At the vdW-DF3-opt2 level, Nb3N2 in R-3c shows a ΔE$_{f}$ of -1.2 eV per atom.
According to vdW-DF3-opt1, Mg3BN3 in P4/mmm has a ΔE$_{f}$ of -1.0 eV per atom.
At the SevenNet-0+D3(BJ) (machine-learned potential) level, Ga$_{3}$Ge$_{3}$S$_{2}$Sb$_{3}$Se in P31m shows a ΔE$_{f}$ of -0.3 eV per atom.
According to HSE, InZn4Al2 in C2/m (remark: doubtful: it includes the strain energy of another functional's geometry) has a ΔE$_{f}$ of 0.1 eV per atom.
According to RPA@r2SCAN, Zr3C2N in P-3m1 (remark: doubtful: it includes the strain energy of another functional's geometry) has a ΔE$_{f}$ of -1.3 eV per atom.
According to BLYP, cubic perovskite FeLaO$_{3}$ (remark: doubtful: it includes the strain energy of another functional's geometry) has a ΔE$_{f}$ of -2.5 eV per atom. Measurements on FeLaO3 (Pnma) find a formation enthalpy of -1351 kJ/mol (compiled experimental thermochemistry).
According to BEEF-vdW, PRuY$_{2}$ in Amm2 has a ΔE$_{f}$ of -0.9 eV per atom.
According to GGA-PBEsol, Al$_{2}$CuYZn in I4mm has a ΔE$_{f}$ of -0.4 eV per atom.
At the TM level, Zr4GeSn3 in P-43m shows a ΔE$_{f}$ of 0.6 eV per atom.
According to BLYP+D3(BJ), ordered In$_{0.2}$Al$_{0.8}$P in R3m has a ΔE$_{f}$ of -0.7 eV per atom.
At the PET-MAD-S 1.6 (machine-learned potential) level, Cl3H4NPb in R3 shows a ΔE$_{f}$ of -0.9 eV per atom.
According to r²SCAN, BiF$_{2}$Sr$_{2}$ in I4/mmm has a ΔE$_{f}$ of -3.0 eV per atom.
According to GGA-PBEsol, PtNi2Al in I-4m2 has a ΔE$_{f}$ of -0.5 eV per atom.
At the GGA-PBEsol level, WPtNi2 in I-4m2 shows a ΔE$_{f}$ of -0.2 eV per atom.
According to PET-OMat-S (machine-learned potential), Au2MgSiTe4 in I-42m has a ΔE$_{f}$ of -0.2 eV per atom.
According to PET-OMat-S (machine-learned potential), Ba$_{4}$SSr$_{2}$Te$_{5}$ in Cm has a ΔE$_{f}$ of -1.8 eV per atom.